A N substitutional on C (N_{C}) (next to 4 Hf and 2 V) in orthorhombic VHf2NbC4 [Pmmm, No. 47] (6.25% N) was studied in r²SCAN, where its DOS near E_F (about ±0.4 eV) equals 0.326 states/eV per atom. Within DFT-LDA, the (100) surface of NiCu6 [C2/m] (12.6 Å film) (remark: doubtful: the k-mesh, or the interpolation on it, may be too coarse) is found to have a DOS near E_F (about ±0.2 eV) of 0.448 states/eV per atom. rhombohedral MgAl4 (10-11) [R-3m, No. 166] (7.6 Å film) was studied in MEAM (force field), where its surface formation energy equals 0.81 J/m². Within GGA-PBE, tetragonal BaRhAgAs2 [I-4m2, No. 119] is found to have a DOS near E_F (about ±0.2 eV) of 0.742 states/eV per atom. monoclinic Au3CuSn4 [C2/m, No. 12] was studied in PET-OMAD-S (machine-learned potential) (remark: without LO-TO splitting), where its highest optical phonon frequency at Γ equals 204 cm⁻¹. rhombohedral TlNaF2 (11-20) [R-3m, No. 166] (7.0 Å film) was studied in PET-MAD-S 1.6 (machine-learned potential), where its surface formation energy equals 0.33 J/m². orthorhombic Co2C [Pnnm, No. 58] was studied in PET-OMat-S (machine-learned potential), where its mean atomic volume equals 9.1 Å³/atom. When Co2C (Pnnm) is measured, the volume is 9.38 Å³/atom (diffraction). Within GGA-PBEsol, monoclinic FeTi2S4 [C2/m, No. 12] is found to have a unit-cell parameter a of 12.24 Å, a b-axis length of 3.319 Å, a c of 5.671 Å, a mass density of 4.527 g cm⁻³, a mean distance to the closest neighbouring atom of 2.294 Å and a β angle of the conventional unit cell of 117.0 °. When it is measured, a = 5.949, b = 3.418, c = 11.509 Å (monoclinic Cr3S4 type, I2/m setting, powder XRD, on the paper's own axes) and the density is 3.95 g/cm³ (heideite).